Simulation summary

orthorhombic AuGeSe (space group #29) by DFT (r2SCAN) => plasma frequency 3.33 eV, square root of the mean-square Fermi velocity 4.20 ×10⁵ m/s, product of electrical resistivity ρ and carrier mean free path λ 21.8 ×10⁻¹⁶ Ω m², lowest plasma frequency ω<sub>p</sub> 2.86 eV, largest principal plasma frequency 3.80 eV, ρ<sub>0λ</sub> along the best axis 17.8 ×10⁻¹⁶ Ω m²
cubic TaFeRuGe (space group #216) by DFT (r2SCAN) => plasma frequency 2.64 eV, square root of the mean-square Fermi velocity 3.59 ×10⁵ m/s, product of electrical resistivity ρ and carrier mean free path λ 26.1 ×10⁻¹⁶ Ω m²
monoclinic Sc<sub>2</sub>PtSn (space group #11) by DFT (r2SCAN) => plasma frequency 1.41 eV, square root of the mean-square Fermi velocity 2.85 ×10⁵ m/s, product of electrical resistivity ρ and carrier mean free path λ 75.1 ×10⁻¹⁶ Ω m², lowest plasma frequency ω<sub>p</sub> 1.23 eV, largest principal plasma frequency 1.62 eV, ρ<sub>0λ</sub> along the best axis 63.1 ×10⁻¹⁶ Ω m²
hexagonal FeNi (space group #187) by DFT (r2SCAN) => plasma frequency 6.48 eV, square root of the mean-square Fermi velocity 5.37 ×10⁵ m/s, product of electrical resistivity ρ and carrier mean free path λ 7.62 ×10⁻¹⁶ Ω m², lowest plasma frequency ω<sub>p</sub> 5.72 eV, largest principal plasma frequency 6.83 eV, ρ<sub>0λ</sub> along the best axis 6.68 ×10⁻¹⁶ Ω m²
hexagonal Y<sub>3</sub>Mg<sub>3</sub>Ag<sub>2</sub>Al (space group #189) by DFT (r2SCAN) => plasma frequency 3.76 eV, square root of the mean-square Fermi velocity 4.33 ×10⁵ m/s, product of electrical resistivity ρ and carrier mean free path λ 16.2 ×10⁻¹⁶ Ω m², lowest plasma frequency ω<sub>p</sub> 2.99 eV, largest principal plasma frequency 4.95 eV, ρ<sub>0λ</sub> along the best axis 10.0 ×10⁻¹⁶ Ω m²
orthorhombic Cu<sub>4</sub>Au (space group #71) by DFT (r2SCAN) => plasma frequency 7.79 eV, square root of the mean-square Fermi velocity 10.3 ×10⁵ m/s, product of electrical resistivity ρ and carrier mean free path λ 8.66 ×10⁻¹⁶ Ω m², lowest plasma frequency ω<sub>p</sub> 7.15 eV, largest principal plasma frequency 8.22 eV, ρ<sub>0λ</sub> along the best axis 8.02 ×10⁻¹⁶ Ω m²
rhombohedral Mg<sub>4</sub>Ag<sub>3</sub>Bi (space group #166) by DFT (r2SCAN) => plasma frequency 5.86 eV, square root of the mean-square Fermi velocity 9.93 ×10⁵ m/s, product of electrical resistivity ρ and carrier mean free path λ 14.9 ×10⁻¹⁶ Ω m², lowest plasma frequency ω<sub>p</sub> 5.75 eV, largest principal plasma frequency 6.08 eV, ρ<sub>0λ</sub> along the best axis 14.3 ×10⁻¹⁶ Ω m²
monoclinic Pd<sub>5</sub>Cu<sub>5</sub>Au<sub>2</sub> (space group #12) by DFT (r2SCAN) => plasma frequency 5.43 eV, square root of the mean-square Fermi velocity 6.83 ×10⁵ m/s, product of electrical resistivity ρ and carrier mean free path λ 12.1 ×10⁻¹⁶ Ω m², lowest plasma frequency ω<sub>p</sub> 4.93 eV, largest principal plasma frequency 5.89 eV, ρ<sub>0λ</sub> along the best axis 10.4 ×10⁻¹⁶ Ω m²
monoclinic Sc<sub>4</sub>W<sub>2</sub>Sn<sub>3</sub>C<sub>3</sub> (space group #15) by DFT (r2SCAN) => plasma frequency 2.23 eV, square root of the mean-square Fermi velocity 3.51 ×10⁵ m/s, product of electrical resistivity ρ and carrier mean free path λ 40.9 ×10⁻¹⁶ Ω m², lowest plasma frequency ω<sub>p</sub> 1.61 eV, largest principal plasma frequency 2.69 eV, ρ<sub>0λ</sub> along the best axis 33.1 ×10⁻¹⁶ Ω m²
hexagonal NbRuGa (space group #194) by DFT (r2SCAN) => plasma frequency 5.62 eV, square root of the mean-square Fermi velocity 5.95 ×10⁵ m/s, product of electrical resistivity ρ and carrier mean free path λ 9.51 ×10⁻¹⁶ Ω m², lowest plasma frequency ω<sub>p</sub> 5.19 eV, largest principal plasma frequency 6.39 eV, ρ<sub>0λ</sub> along the best axis 7.86 ×10⁻¹⁶ Ω m²
tetragonal Ti<sub>2</sub>NiIr<sub>2</sub>AgAl<sub>2</sub> (space group #115) by DFT (r2SCAN) => plasma frequency 2.42 eV, square root of the mean-square Fermi velocity 2.54 ×10⁵ m/s, product of electrical resistivity ρ and carrier mean free path λ 23.5 ×10⁻¹⁶ Ω m², lowest plasma frequency ω<sub>p</sub> 2.36 eV, largest principal plasma frequency 2.45 eV, ρ<sub>0λ</sub> along the best axis 23.2 ×10⁻¹⁶ Ω m²
rhombohedral YSc<sub>2</sub>Rh<sub>9</sub> (space group #166) by DFT (r2SCAN) => plasma frequency 4.01 eV, square root of the mean-square Fermi velocity 3.38 ×10⁵ m/s, product of electrical resistivity ρ and carrier mean free path λ 11.1 ×10⁻¹⁶ Ω m², lowest plasma frequency ω<sub>p</sub> 3.43 eV, largest principal plasma frequency 4.27 eV, ρ<sub>0λ</sub> along the best axis 10.3 ×10⁻¹⁶ Ω m²
hexagonal SrY<sub>2</sub>Si<sub>6</sub> (space group #191) by DFT (r2SCAN) => plasma frequency 5.28 eV, square root of the mean-square Fermi velocity 6.60 ×10⁵ m/s, product of electrical resistivity ρ and carrier mean free path λ 12.6 ×10⁻¹⁶ Ω m², lowest plasma frequency ω<sub>p</sub> 4.00 eV, largest principal plasma frequency 5.82 eV, ρ<sub>0λ</sub> along the best axis 10.7 ×10⁻¹⁶ Ω m²
Y4CuTe3 (space group Cmmm) by r2SCAN+rVV10 => plasma frequency 2.64 eV, square root of the mean-square Fermi velocity 3.13 ×10⁵ m/s, product of electrical resistivity ρ and carrier mean free path λ 25.7 ×10⁻¹⁶ Ω m², lowest plasma frequency ω<sub>p</sub> 2.31 eV, largest principal plasma frequency 2.83 eV, ρ<sub>0λ</sub> along the best axis 21.9 ×10⁻¹⁶ Ω m²
triclinic PdAg<sub>2</sub>Au<sub>2</sub> (space group #2) by DFT (r2SCAN) => plasma frequency 6.16 eV, square root of the mean-square Fermi velocity 9.54 ×10⁵ m/s, product of electrical resistivity ρ and carrier mean free path λ 12.9 ×10⁻¹⁶ Ω m², lowest plasma frequency ω<sub>p</sub> 5.65 eV, largest principal plasma frequency 6.41 eV, ρ<sub>0λ</sub> along the best axis 12.1 ×10⁻¹⁶ Ω m²
La2AuGe2 (space group C2/m) by DFT (r2SCAN) => plasma frequency 1.36 eV, square root of the mean-square Fermi velocity 2.51 ×10⁵ m/s, product of electrical resistivity ρ and carrier mean free path λ 77.2 ×10⁻¹⁶ Ω m², lowest plasma frequency ω<sub>p</sub> 1.29 eV, largest principal plasma frequency 1.44 eV, ρ<sub>0λ</sub> along the best axis 68.2 ×10⁻¹⁶ Ω m²
tetragonal Ti<sub>3</sub>In (space group #139) by DFT (r2SCAN) => plasma frequency 2.20 eV, square root of the mean-square Fermi velocity 2.28 ×10⁵ m/s, product of electrical resistivity ρ and carrier mean free path λ 26.6 ×10⁻¹⁶ Ω m², lowest plasma frequency ω<sub>p</sub> 1.48 eV, largest principal plasma frequency 2.48 eV, ρ<sub>0λ</sub> along the best axis 22.3 ×10⁻¹⁶ Ω m²
orthorhombic FeCoB<sub>2</sub> (space group #26) by DFT (r2SCAN) => plasma frequency 1.73 eV, square root of the mean-square Fermi velocity 1.72 ×10⁵ m/s, product of electrical resistivity ρ and carrier mean free path λ 29.8 ×10⁻¹⁶ Ω m², lowest plasma frequency ω<sub>p</sub> 1.00 eV, largest principal plasma frequency 2.14 eV, ρ<sub>0λ</sub> along the best axis 19.4 ×10⁻¹⁶ Ω m²
La2CoAuC (space group P4/mmm) by DFT (r2SCAN) => plasma frequency 3.09 eV, square root of the mean-square Fermi velocity 4.06 ×10⁵ m/s, product of electrical resistivity ρ and carrier mean free path λ 23.4 ×10⁻¹⁶ Ω m², lowest plasma frequency ω<sub>p</sub> 2.84 eV, largest principal plasma frequency 3.21 eV, ρ<sub>0λ</sub> along the best axis 22.1 ×10⁻¹⁶ Ω m²
triclinic Fr<sub>2</sub>Cl<sub>13</sub> (space group #2) by r2SCAN+rVV10 => plasma frequency 2.80 eV, square root of the mean-square Fermi velocity 10.8 ×10⁵ m/s, product of electrical resistivity ρ and carrier mean free path λ 67.1 ×10⁻¹⁶ Ω m², lowest plasma frequency ω<sub>p</sub> 0.01 eV, largest principal plasma frequency 4.85 eV, ρ<sub>0λ</sub> along the best axis 22.4 ×10⁻¹⁶ Ω m²
Mo by DFT (r2SCAN) => plasma frequency 8.65 eV, square root of the mean-square Fermi velocity 9.04 ×10⁵ m/s, product of electrical resistivity ρ and carrier mean free path λ 6.22 ×10⁻¹⁶ Ω m²; vs expt.: plasma energy 7.2 eV (295 K, Drude fit); Mo (Im-3m): product of resistivity and mean free path 7.7 10⁻¹⁶ Ω m² (film, 295 K, by Fuchs' model, Fuchs-Sondheimer fit of resistivity against thickness)
orthorhombic Y<sub>4</sub>Pt<sub>3</sub>Ga (space group #25) by DFT (r2SCAN) => plasma frequency 3.43 eV, square root of the mean-square Fermi velocity 3.92 ×10⁵ m/s, product of electrical resistivity ρ and carrier mean free path λ 18.3 ×10⁻¹⁶ Ω m², lowest plasma frequency ω<sub>p</sub> 1.93 eV, largest principal plasma frequency 4.27 eV, ρ<sub>0λ</sub> along the best axis 11.4 ×10⁻¹⁶ Ω m²
monoclinic Ca<sub>2</sub>Ag<sub>2</sub>In (space group #15) by DFT (r2SCAN) => plasma frequency 3.73 eV, square root of the mean-square Fermi velocity 5.12 ×10⁵ m/s, product of electrical resistivity ρ and carrier mean free path λ 20.0 ×10⁻¹⁶ Ω m², lowest plasma frequency ω<sub>p</sub> 3.04 eV, largest principal plasma frequency 4.42 eV, ρ<sub>0λ</sub> along the best axis 15.5 ×10⁻¹⁶ Ω m²
tetragonal Co<sub>4</sub>ZnGa<sub>5</sub> (space group #123) by DFT (r2SCAN) => plasma frequency 3.80 eV, square root of the mean-square Fermi velocity 5.05 ×10⁵ m/s, product of electrical resistivity ρ and carrier mean free path λ 18.0 ×10⁻¹⁶ Ω m², lowest plasma frequency ω<sub>p</sub> 2.13 eV, largest principal plasma frequency 4.40 eV, ρ<sub>0λ</sub> along the best axis 13.7 ×10⁻¹⁶ Ω m²
tetragonal SrRh<sub>4</sub>Sn<sub>6</sub> (space group #121) by DFT (r2SCAN) => plasma frequency 2.87 eV, square root of the mean-square Fermi velocity 4.94 ×10⁵ m/s, product of electrical resistivity ρ and carrier mean free path λ 33.1 ×10⁻¹⁶ Ω m², lowest plasma frequency ω<sub>p</sub> 1.92 eV, largest principal plasma frequency 3.24 eV, ρ<sub>0λ</sub> along the best axis 27.1 ×10⁻¹⁶ Ω m²
CaCu5P2 (space group Immm) by DFT (r2SCAN) => plasma frequency 4.70 eV, square root of the mean-square Fermi velocity 6.51 ×10⁵ m/s, product of electrical resistivity ρ and carrier mean free path λ 15.0 ×10⁻¹⁶ Ω m², lowest plasma frequency ω<sub>p</sub> 4.50 eV, largest principal plasma frequency 5.01 eV, ρ<sub>0λ</sub> along the best axis 13.5 ×10⁻¹⁶ Ω m²
monoclinic Pd<sub>6</sub>AgAu (space group #12) by DFT (r2SCAN) => plasma frequency 4.45 eV, square root of the mean-square Fermi velocity 3.43 ×10⁵ m/s, product of electrical resistivity ρ and carrier mean free path λ 11.6 ×10⁻¹⁶ Ω m², lowest plasma frequency ω<sub>p</sub> 4.02 eV, largest principal plasma frequency 4.68 eV, ρ<sub>0λ</sub> along the best axis 10.6 ×10⁻¹⁶ Ω m²
monoclinic MgPd<sub>8</sub>P<sub>2</sub> (space group #12) by DFT (r2SCAN) => plasma frequency 3.98 eV, square root of the mean-square Fermi velocity 5.30 ×10⁵ m/s, product of electrical resistivity ρ and carrier mean free path λ 17.5 ×10⁻¹⁶ Ω m², lowest plasma frequency ω<sub>p</sub> 3.60 eV, largest principal plasma frequency 4.59 eV, ρ<sub>0λ</sub> along the best axis 13.6 ×10⁻¹⁶ Ω m²
monoclinic Rh<sub>2</sub>IrZn (space group #8) by DFT (r2SCAN) => plasma frequency 5.35 eV, square root of the mean-square Fermi velocity 3.89 ×10⁵ m/s, product of electrical resistivity ρ and carrier mean free path λ 7.86 ×10⁻¹⁶ Ω m², lowest plasma frequency ω<sub>p</sub> 3.30 eV, largest principal plasma frequency 6.78 eV, ρ<sub>0λ</sub> along the best axis 4.92 ×10⁻¹⁶ Ω m²
tetragonal ZrNbPd<sub>14</sub> (space group #123) by DFT (r2SCAN) => plasma frequency 3.88 eV, square root of the mean-square Fermi velocity 3.12 ×10⁵ m/s, product of electrical resistivity ρ and carrier mean free path λ 13.2 ×10⁻¹⁶ Ω m², lowest plasma frequency ω<sub>p</sub> 3.14 eV, largest principal plasma frequency 4.20 eV, ρ<sub>0λ</sub> along the best axis 12.0 ×10⁻¹⁶ Ω m²
orthorhombic Au<sub>2</sub>Sb (space group #63) by DFT (r2SCAN) => plasma frequency 6.70 eV, square root of the mean-square Fermi velocity 9.54 ×10⁵ m/s, product of electrical resistivity ρ and carrier mean free path λ 10.9 ×10⁻¹⁶ Ω m², lowest plasma frequency ω<sub>p</sub> 6.16 eV, largest principal plasma frequency 7.06 eV, ρ<sub>0λ</sub> along the best axis 9.60 ×10⁻¹⁶ Ω m²
V4Cr (space group R-3m) by DFT (r2SCAN) => plasma frequency 5.37 eV, square root of the mean-square Fermi velocity 3.52 ×10⁵ m/s, product of electrical resistivity ρ and carrier mean free path λ 6.85 ×10⁻¹⁶ Ω m², lowest plasma frequency ω<sub>p</sub> 5.05 eV, largest principal plasma frequency 5.53 eV, ρ<sub>0λ</sub> along the best axis 6.50 ×10⁻¹⁶ Ω m²